First-principles data

| formula | space group | case | theory | remark | work function [eV] | expt. |
|---|---|---|---|---|---|---|
| (311)-oriented face-centered cubic magnesium metal surface | - | film 6.8 angstroms in thickness | PBEsol | - | 3.55 | Mg (P63/mmc): work function 3.6 eV (thermionic or photoelectric) |
| TaCu | R-3m | (11-20) surface, 5.5 Å film | PBEsol | - | 3.74 | - |
| Co2C | Pnnm | (100) surface, 4.3 Å film | r2SCAN | doubtful | 4.45 | - |
| (110)-oriented fluorite-type lutetium dihydride surface | Fm-3m | film 14.2 angstroms in thickness | PBE | - | 1.95 | - |
| (010)-oriented HfSnO4 surface | Cmmm | film 3.5 angstroms in thickness | PBE | - | 5.88 | - |
| Bi3Se4 | - | P atom occupying a Se lattice site (6-fold site) in a sheet, 1 out of 16 | r2SCAN | doubtful | 4.64 | - |
| V3S4 | P63/m | (0001) surface, 8.0 Å film | r2SCAN | - | 4.79 | - |
| LuTlPI | - | S atom occupying an I lattice site in a sheet, 25% S doping | WC | doubtful | 5.28 | - |
| (11-20)-oriented ScInAlN3 surface | P3m1 | film 4.7 angstroms in thickness | PBEsol | - | 4.38 | - |
| (110)-oriented BaGe5 surface | Imma | film 4.2 angstroms in thickness | PBEsol | - | 4.13 | - |
| TiSi | Cmmm | (100) surface, 9.0 Å film | revPBE | - | 3.76 | - |
| (100)-oriented rutile-type iridium dioxide surface | - | film 6.8 angstroms in thickness | PBE | - | 6.22 | - |
| (10-10)-oriented Cr3NiSb4 surface | P-3m1 | film 6.8 angstroms in thickness | PBEsol | - | 4.72 | - |
| ZrN (zirconium mononitride) | P6_3/mmc | (10-10)-oriented surface, film 5.5 angstroms in thickness | PBE | - | 3.45 | ZrN (Fm-3m): work function 3.9 eV |
| (100)-oriented Ti4CS surface | I-4m2 | film 4.5 angstroms in thickness | PBE | - | 3.63 | - |
| (100)-oriented ordered W0.5Mo0.5Si2 surface | C2/m | film 12.2 angstroms in thickness | r2SCAN | - | 4.56 | - |
| (10-10)-oriented ThRhAl surface | P-62m | film 6.1 angstroms in thickness | r²SCAN+SOC | - | 2.81 | - |
| (100)-oriented Hf4N3 surface | I4/mmm | film 4.5 angstroms in thickness | PBE | - | 2.71 | - |
| GaSe (gallium(II) selenide) | P6_3/mmc | (11-20)-oriented surface, film 9.6 angstroms in thickness | PBEsol | - | 5.08 | GaSe (P-6m2): work function 5.2 eV (ultraviolet photoemission in ultrahigh vacuum) |
| (11-20)-oriented NiCuIn surface | P3m1 | film 4.3 angstroms in thickness | LDA | - | 4.69 | - |
| NbSSe | R3m | sheet, number of layers: 4 | optB88-vdW | doubtful | 5.90 | - |
| (001)-oriented Ag2Ni3Sn2 surface | C2/m | film 5.1 angstroms in thickness | r2SCAN | - | 4.39 | - |
| (001)-oriented TaNb2C3 surface | Immm | film 9.5 angstroms in thickness | PBE | - | 3.78 | - |
| Cu3Sn | - | (0001) film, ≈8 Å thick, Sn → Ir substitution at the outermost Sn sites | PBEsol | - | 5.03 | - |
| NbS (niobium monosulfide) | P-6m2 | (11-20)-oriented surface, film 8.2 angstroms in thickness | r2SCAN | - | 4.02 | - |
| RuS2 (ruthenium disulphide) | Pnnm | (100)-oriented surface, film 6.8 angstroms in thickness | PBEsol | - | 5.04 | - |
| orthorhombic PtSi | Pnma | (001) surface, 5.9 Å film | r2SCAN | - | 4.88 | PtSi (Pnma): work function 4.97 eV |
| WMoTe4 | - | As substituting for Te (site 4 of 4) in a sheet, 12.5% As | PBE | - | 4.31 | - |
| (001)-oriented CoNi2Si6 surface | Immm | film 17.0 angstroms in thickness | LDA | - | 4.90 | - |
| (11-20)-oriented TaSiC2 surface | P6_3mc | film 8.0 angstroms in thickness | PBE | - | 3.66 | - |
| (11-20)-oriented PdAg3 surface | P-6m2 | film 7.0 angstroms in thickness | r2SCAN | - | 4.30 | - |
| In | Im-3m | (111) surface, 18.7 Å film | PBE+D3(BJ) | - | 3.75 | In (I4/mmm): work function 4.09 eV (polycrystal, photoelectric effect) |